We ran r2SCAN+rVV10 on C12H9BrClN3O4 (#2) and found that its formation energy from the elements is -0.20 eV per atom.
When KBaFe2Br8 (P1) is calculated with r2SCAN+U+rVV10, the formation energy from the elements is -1.34 eV per atom.
When intermetallic Pt2CoGa (#139) is calculated with r2SCAN meta-GGA, the formation energy from the elements is -0.44 eV per atom.
We ran r2SCAN meta-GGA on La12Pd5In (Immm) and found that its formation energy from the elements is -0.55 eV per atom.
When intermetallic Ca3MgAu3 (#63) is calculated with r2SCAN meta-GGA, the formation energy from the elements is -0.74 eV per atom.
When intermetallic ScCoPtAl (#216) is calculated with r2SCAN meta-GGA, the formation energy from the elements is -0.90 eV per atom.
When YPd3 (Pm-3m) is measured, the formation enthalpy is -316 kJ/mol (direct synthesis calorimetry). We ran r2SCAN meta-GGA on intermetallic YPd3 (#194) and found that its formation energy from the elements is -0.86 eV per atom.
When intermetallic TbCoGa5 (#123) is calculated with r2SCAN meta-GGA, the formation energy from the elements is -0.46 eV per atom.
When intermetallic Zn7Al (#187) is calculated with r2SCAN meta-GGA, the formation energy from the elements is 0.03 eV per atom.
We ran r2SCAN meta-GGA on vanadium molybdenum gallium carbide (V3MoGa2C2) (#156) and found that its formation energy from the elements is -0.47 eV per atom.
When manganese cobalt rhodium arsenide (Mn3Co2RhAs3) (#38) is calculated with r2SCAN meta-GGA, the formation energy from the elements is -0.36 eV per atom.
We ran r2SCAN+rVV10 on C13H16Cl2N4O4S (#2) and found that its formation energy from the elements is -0.25 eV per atom.
We ran r2SCAN meta-GGA on ordered BaCd0.5Zn0.5OSe (#156) and found that its formation energy from the elements is -1.92 eV per atom.
We ran r2SCAN meta-GGA on LiLaSbH (#129) and found that its formation energy from the elements is -1.04 eV per atom.
We ran r2SCAN meta-GGA on titanium molybdenum germanide (TiMoGe) (#59) and found that its formation energy from the elements is -0.46 eV per atom.
When intermetallic MgMn2Au8 (#12) is calculated with r2SCAN meta-GGA, the formation energy from the elements is -0.30 eV per atom.
We ran r2SCAN+rVV10 on NOCl (nitrosyl chloride) (#14) and found that its formation energy from the elements is -0.07 eV per atom.
When intermetallic MgTi2In3 (#123) is calculated with r2SCAN meta-GGA, the formation energy from the elements is -0.18 eV per atom.
When barium calcium germanide (BaCaGe) (#62) is calculated with r2SCAN meta-GGA, the formation energy from the elements is -0.72 eV per atom.
We ran r2SCAN meta-GGA on intermetallic MnCo3Pt12 (#123) and found that its formation energy from the elements is -0.23 eV per atom.
When intermetallic Ba2Pd2Cu (#71) is calculated with r2SCAN meta-GGA, the formation energy from the elements is -0.42 eV per atom.
When Ca2SbF (Cmce) is calculated with r2SCAN+rVV10, the formation energy from the elements is -2.31 eV per atom.
We ran r2SCAN meta-GGA on intermetallic BaPtAgSn2 (#129) and found that its formation energy from the elements is -0.67 eV per atom.
Experiment gives FeAl2O4 (Fd-3m) a formation enthalpy of -470 kcal/mol (298 K). When FeAl2O4 (iron aluminate) (#74) is calculated with r2SCAN+U, the formation energy from the elements is -2.79 eV per atom.